Calculated properties

When VW2 (space group Fmmm) is calculated with RPBE, the volume is 16 Å³/atom.
When δ-MgB2H8 (under biaxial strain of -0.5% in the (100) plane) is calculated with DFT (PBEsol), the volume is 8 Å³/atom.
When NbMo2 (space group P-3m1) (under biaxial strain of +1.2% in the (0001) plane) is calculated with rSCAN, the density of states within about 0.2 eV of the Fermi level is 0.515 states/eV per atom.
We ran DFT (PBE) on Na6ZnCd2 (space group C2/m) and found that its volume is 29 Å³/atom.
We ran DFT (PBEsol) on WAs2O7 (space group P21/c) (+2.4% biaxial strain in the (010) plane) and found that its theoretical band gap is 2.7 eV.
We ran PET-OMAD-S (machine-learned potential) on NaGaSi2O6 (space group C2/c) (+1.5% uniaxial strain along [100]) and found that its volume is 11 Å³/atom. As measured, unstrained NaGaSi2O6 (C2/c) has a volume of 10.41 Å³/atom (190 K, diffraction).
When WO3 (space group P4/nmm) is calculated with DFT (PBE) (remark: doubtful: it includes the strain energy of another functional's geometry), the energy of formation is -2.2 eV/atom. As measured, WO3 (P21/c) has a formation enthalpy of -201.45 kcal/mol, or -2.1839 eV/atom (298 K, yellow form).
When TiV2NbO8 (space group C2/m) is calculated with DFT (PBE), the bulk modulus is 207 GPa.
When CuPtNiGa (space group F-43m) is calculated with DFT (PBE), the density of states within about 0.2 eV of the Fermi level is 0.544 states/eV per atom and the mean Fermi velocity is 5.315 10⁵ m/s.
When Ga2TeSe (space group R3m) (under biaxial strain of -1.5% in the (0001) plane) is calculated with PBE+D3(BJ), the lowest optical phonon at the zone centre (negative if imaginary) is 50.03 cm⁻¹.
We ran DFT (PBE) on InAlPAs (space group P-4m2) (on the lattice of InGaPAs) and found that its theoretical band gap is 0.8 eV.
When Hg2SeTe (space group R3m) is calculated with r2SCAN+D3(BJ), the volume is 32 Å³/atom.